Simulation summary

According to r²SCAN+D3(BJ), HgTe (F-43m, no. 216) has a Voigt–Reuss–Hill shear modulus of 13.61 GPa, an aggregate Young's modulus Y (VRH) of 36.87 GPa, a second-order elastic constant C11 of 52.31 GPa, a second-order elastic constant C12 of 37.34 GPa, a second-order elastic constant C44 of 20.29 GPa and a ν_H of 0.355. Experimentally, it has a shear modulus of 14.7 GPa, a Young's modulus of 39.4 GPa (290 K, Hill average from single-crystal stiffnesses), a C11 of 53.6 GPa (cubic), a C12 of 36.76 GPa (single crystal, 290 K, ultrasonic), a C44 of 21.2 GPa (300 K) and a Poisson's ratio of 0.344 (isotropic average of measured elastic constants).
According to MACE-MPA-0 (machine-learned potential), K2ZnCoH6 (P-3m1) has a Voigt–Reuss–Hill shear modulus of 18.41 GPa, an aggregate Young's modulus Y (VRH) of 45.24 GPa, a second-order elastic constant C11 of 40.79 GPa, a second-order elastic constant C12 of 11.42 GPa, a second-order elastic constant C13 of 0.04 GPa and a second-order elastic constant C33 of 189.3 GPa.
According to MACE-MPA-0 (machine-learned potential), Pd3Ba2 (R-3m, no. 166) has a Voigt–Reuss–Hill shear modulus of 11.89 GPa, an aggregate Young's modulus Y (VRH) of 32.26 GPa, a second-order elastic constant C11 of 63.14 GPa, a second-order elastic constant C12 of 40.69 GPa, a second-order elastic constant C13 of 26.45 GPa and a second-order elastic constant C33 of 40.33 GPa.
At the SevenNet-l3i5 (machine-learned potential) level, Y4NiGa3 (Imm2) shows a Voigt–Reuss–Hill shear modulus of 16.64 GPa, an aggregate Young's modulus Y (VRH) of 46.15 GPa, a ν_H of 0.387, a longitudinal wave velocity of the polycrystalline aggregate of 4.024 km/s, an aggregate shear-wave velocity V_S of 1.729 km/s and a Debye temperature Θ_D from the average sound velocity of 203.8 K.
At the r2SCAN level, MgAl2GeN4 (I-42m) shows a Voigt–Reuss–Hill shear modulus of 109.9 GPa, an aggregate Young's modulus Y (VRH) of 276.4 GPa, a second-order elastic constant C11 of 280.7 GPa, a second-order elastic constant C12 of 135.7 GPa and a second-order elastic constant C13 of 155.7 GPa.
According to SevenNet-0 (machine-learned potential), Nb3Si4C7 (R3m, no. 160) has a Voigt–Reuss–Hill shear modulus of 70.20 GPa, an aggregate Young's modulus Y (VRH) of 188.9 GPa, a second-order elastic constant C11 of 316.0 GPa, a second-order elastic constant C12 of 140.2 GPa, a second-order elastic constant C13 of 141.5 GPa and a second-order elastic constant C33 of 363.6 GPa.
According to PBEsol, Cs4CdZnSn2 (C2/m) (on the lattice of Rb4CdZnSn2) has a Voigt–Reuss–Hill shear modulus of 5.62 GPa, an aggregate Young's modulus Y (VRH) of 15.32 GPa, a ν_H of 0.363, a longitudinal wave velocity of the polycrystalline aggregate of 2.275 km/s, an aggregate shear-wave velocity V_S of 1.056 km/s and a Debye temperature Θ_D from the average sound velocity of 104.4 K.
At the EAM (force field) level, Ti3Pd13 (P-6m2) shows a Voigt–Reuss–Hill shear modulus of 37.56 GPa, an aggregate Young's modulus Y (VRH) of 104.2 GPa, a second-order elastic constant C11 of 208.5 GPa, a second-order elastic constant C12 of 138.1 GPa, a second-order elastic constant C13 of 113.1 GPa and a second-order elastic constant C33 of 247.5 GPa.
At the r2SCAN level, NiPt4RuSi4 (Amm2, no. 38) shows a Voigt–Reuss–Hill shear modulus of 63.61 GPa, an aggregate Young's modulus Y (VRH) of 173.0 GPa, a ν_H of 0.360, a longitudinal wave velocity of the polycrystalline aggregate of 4.873 km/s, an aggregate shear-wave velocity V_S of 2.279 km/s and a Debye temperature Θ_D from the average sound velocity of 314.9 K.
According to LDA, PbPdZr (F-43m, no. 216) (on the lattice of TiPdPb) has a Voigt–Reuss–Hill shear modulus of 67.00 GPa, an aggregate Young's modulus Y (VRH) of 179.8 GPa, a second-order elastic constant C11 of 271.6 GPa, a second-order elastic constant C12 of 148.2 GPa, a second-order elastic constant C44 of 70.78 GPa and a ν_H of 0.342.
According to PBEsol, BaSrSbBr (R3m) (on the lattice of BaSrSbI) has a Voigt–Reuss–Hill shear modulus of 6.77 GPa, an aggregate Young's modulus Y (VRH) of 17.85 GPa, a second-order elastic constant C11 of 33.65 GPa, a second-order elastic constant C12 of 14.07 GPa and a second-order elastic constant C13 of 8.27 GPa.
According to PBEsol, In7As4Sb3 (R3, no. 146) has a Voigt–Reuss–Hill shear modulus of 23.25 GPa, an aggregate Young's modulus Y (VRH) of 60.29 GPa, a second-order elastic constant C11 of 85.20 GPa, a second-order elastic constant C12 of 34.09 GPa, a second-order elastic constant C13 of 28.88 GPa and a second-order elastic constant C33 of 90.89 GPa.
According to PET-OMat-S (machine-learned potential), RhPt5 (P4/mmm) has a Voigt–Reuss–Hill shear modulus of 62.91 GPa, an aggregate Young's modulus Y (VRH) of 173.5 GPa, a second-order elastic constant C11 of 334.5 GPa, a second-order elastic constant C12 of 171.2 GPa, a second-order elastic constant C13 of 211.3 GPa and a second-order elastic constant C33 of 292.4 GPa.
At the PET-OMat-S (machine-learned potential) level, HgAlSbS (R3m) shows a Voigt–Reuss–Hill shear modulus of 21.50 GPa, an aggregate Young's modulus Y (VRH) of 55.35 GPa, a second-order elastic constant C11 of 71.60 GPa, a second-order elastic constant C12 of 26.64 GPa, a second-order elastic constant C13 of 26.05 GPa and a second-order elastic constant C33 of 91.23 GPa.
According to SevenNet-0 (machine-learned potential), CuRh2Ge (Fm-3m, no. 225) has a Voigt–Reuss–Hill shear modulus of 22.64 GPa, an aggregate Young's modulus Y (VRH) of 65.45 GPa, a second-order elastic constant C11 of 214.7 GPa, a second-order elastic constant C12 of 192.2 GPa, a second-order elastic constant C44 of 35.99 GPa and a ν_H of 0.445.
According to PBEsol, PbGeAs2O8 (C2/m, no. 12) has a Voigt–Reuss–Hill shear modulus of 43.67 GPa, an aggregate Young's modulus Y (VRH) of 108.5 GPa, a ν_H of 0.243, a longitudinal wave velocity of the polycrystalline aggregate of 4.717 km/s and an aggregate shear-wave velocity V_S of 2.749 km/s.
According to SevenNet-0 (machine-learned potential), Sc4PbBaO8 (F-43m, no. 216) has a Voigt–Reuss–Hill shear modulus of 21.48 GPa, an aggregate Young's modulus Y (VRH) of 60.71 GPa, a second-order elastic constant C11 of 132.5 GPa, a second-order elastic constant C12 of 107.9 GPa, a second-order elastic constant C44 of 31.22 GPa and a ν_H of 0.413.
According to MACE-MPA-0 (machine-learned potential), Ag3Pt4Ni (P3m1, no. 156) has a Voigt–Reuss–Hill shear modulus of 41.07 GPa, an aggregate Young's modulus Y (VRH) of 113.0 GPa, a second-order elastic constant C11 of 230.6 GPa, a second-order elastic constant C12 of 139.7 GPa, a second-order elastic constant C13 of 99.00 GPa and a second-order elastic constant C33 of 237.4 GPa.
At the PET-OMAD-S (machine-learned potential) level, CuAuS (Cmcm, no. 63) shows a Voigt–Reuss–Hill shear modulus of 21.57 GPa, an aggregate Young's modulus Y (VRH) of 58.54 GPa, a ν_H of 0.357, a longitudinal wave velocity of the polycrystalline aggregate of 3.266 km/s, an aggregate shear-wave velocity V_S of 1.540 km/s and a Debye temperature Θ_D from the average sound velocity of 197.6 K.
According to PBEsol, cubic TiO2 (Fm-3m, no. 225) has a Voigt–Reuss–Hill shear modulus of 87.72 GPa, an aggregate Young's modulus Y (VRH) of 237.4 GPa, a structural energy difference relative to the Pbcn form of 237.3 meV atom⁻¹ and a ν_H of 0.353. In the lab, TiO2 (phase not stated) shows a Young's modulus of 283 GPa (298 K, isotropic average from single-crystal elastic constants). In the lab, TiO2 (rutile, P42/mnm) shows a Poisson's ratio of 0.27 (isotropic average). In the lab, TiO2 (tetragonal) shows a shear modulus of 113 GPa (polycrystal, 293 K).
At the rVV10 level, Nb5TaC3Te6 (Cm, no. 8) (on the lattice of TaNb5C3Se6) (remark: doubtful: a control may not isolate what it is meant to, or may not be quite as described) shows a Voigt–Reuss–Hill shear modulus of 70.05 GPa and an aggregate Young's modulus Y (VRH) of 182.2 GPa.
According to PET-OMat-S (machine-learned potential), CdAl2Mg2S6 (C2/m, no. 12) has a Voigt–Reuss–Hill shear modulus of 40.36 GPa, an aggregate Young's modulus Y (VRH) of 99.14 GPa, a ν_H of 0.228, a longitudinal wave velocity of the polycrystalline aggregate of 5.933 km/s, an aggregate shear-wave velocity V_S of 3.521 km/s and a Debye temperature Θ_D from the average sound velocity of 435.9 K.
At the PET-MAD-S 1.6 (machine-learned potential) level, ZrIn6 (Fm-3m) shows a Voigt–Reuss–Hill shear modulus of 23.03 GPa, an aggregate Young's modulus Y (VRH) of 59.91 GPa, a second-order elastic constant C11 of 78.81 GPa, a second-order elastic constant C12 of 35.72 GPa, a second-order elastic constant C44 of 24.08 GPa and a ν_H of 0.301.
At the MACE-MPA-0 (machine-learned potential) level, Co2V (Fd-3m, no. 227) shows a Voigt–Reuss–Hill shear modulus of 86.42 GPa, an aggregate Young's modulus Y (VRH) of 221.4 GPa, a second-order elastic constant C11 of 264.9 GPa, a second-order elastic constant C12 of 120.2 GPa, a second-order elastic constant C44 of 97.30 GPa and a ν_H of 0.281.
At the r2SCAN level, RhBaO6Br (P312, no. 149) shows a Voigt–Reuss–Hill shear modulus of 43.23 GPa, an aggregate Young's modulus Y (VRH) of 113.7 GPa, a second-order elastic constant C11 of 205.6 GPa, a second-order elastic constant C12 of 101.0 GPa, a second-order elastic constant C13 of 52.31 GPa and a second-order elastic constant C33 of 135.8 GPa.
At the PBEsol level, Al2Mn3Si (Cmmm, no. 65) shows a Voigt–Reuss–Hill shear modulus of 86.29 GPa, an aggregate Young's modulus Y (VRH) of 220.2 GPa, a ν_H of 0.276, a longitudinal wave velocity of the polycrystalline aggregate of 7.042 km/s, an aggregate shear-wave velocity V_S of 3.915 km/s and a Debye temperature Θ_D from the average sound velocity of 564.9 K.
At the PET-OMat-S (machine-learned potential) level, Co3Fe2Ge (C2/m, no. 12) shows a Voigt–Reuss–Hill shear modulus of 66.39 GPa, an aggregate Young's modulus Y (VRH) of 176.0 GPa, a ν_H of 0.325, a longitudinal wave velocity of the polycrystalline aggregate of 5.452 km/s, an aggregate shear-wave velocity V_S of 2.774 km/s and a Debye temperature Θ_D from the average sound velocity of 409.0 K.
According to PET-OMat-S (machine-learned potential), In3S4 (C2/m, no. 12) has a Voigt–Reuss–Hill shear modulus of 26.46 GPa, an aggregate Young's modulus Y (VRH) of 65.60 GPa, a ν_H of 0.240, a longitudinal wave velocity of the polycrystalline aggregate of 4.034 km/s, an aggregate shear-wave velocity V_S of 2.360 km/s and a Debye temperature Θ_D from the average sound velocity of 271.6 K.
At the PET-OMat-S (machine-learned potential) level, Ni6CuW (P4/mmm, no. 123) shows a Voigt–Reuss–Hill shear modulus of 89.58 GPa, an aggregate Young's modulus Y (VRH) of 235.1 GPa, a second-order elastic constant C11 of 291.2 GPa, a second-order elastic constant C12 of 167.2 GPa, a second-order elastic constant C13 of 172.3 GPa and a second-order elastic constant C33 of 271.8 GPa.
At the EAM (force field) level, Au3W (Pmmn, no. 59) shows a Voigt–Reuss–Hill shear modulus of 30.49 GPa, an aggregate Young's modulus Y (VRH) of 86.20 GPa, a ν_H of 0.413, a longitudinal wave velocity of the polycrystalline aggregate of 3.354 km/s, an aggregate shear-wave velocity V_S of 1.289 km/s and a Debye temperature Θ_D from the average sound velocity of 167.5 K.
According to MACE-MPA-0 (machine-learned potential), AcLi2NaP2 (P-3m1, no. 164) has a Voigt–Reuss–Hill shear modulus of 37.06 GPa, an aggregate Young's modulus Y (VRH) of 89.58 GPa, a second-order elastic constant C11 of 109.5 GPa, a second-order elastic constant C12 of 25.30 GPa, a second-order elastic constant C13 of 30.62 GPa and a second-order elastic constant C33 of 74.68 GPa.
At the PET-MAD-S 1.6+D3(BJ) (machine-learned potential) level, MoWAs2Br2 (P3m1, no. 156) shows a Voigt–Reuss–Hill shear modulus of 26.42 GPa, an aggregate Young's modulus Y (VRH) of 67.80 GPa, a second-order elastic constant C11 of 166.2 GPa, a second-order elastic constant C12 of 51.64 GPa, a second-order elastic constant C13 of 17.61 GPa and a second-order elastic constant C33 of 51.48 GPa.